compound; symmetry; functional; volume [Å³/atom]; expt.
trigonal Eu-La-Pt-Zn compound EuLaPt2Zn2; P-3m1; HSE06 hybrid DFT; 23; -
orthorhombic HgS (mercury sulfide); Pmmn; N12; 28; HgS (F-43m): volume 25.05 Å³/atom (diffraction)
orthorhombic Hf2Nb2C3N; Pmmm; r2SCAN meta-GGA; 12; -
A15-type V3Ge; -; HSEsol; 13; volume 13.55 Å³/atom (diffraction)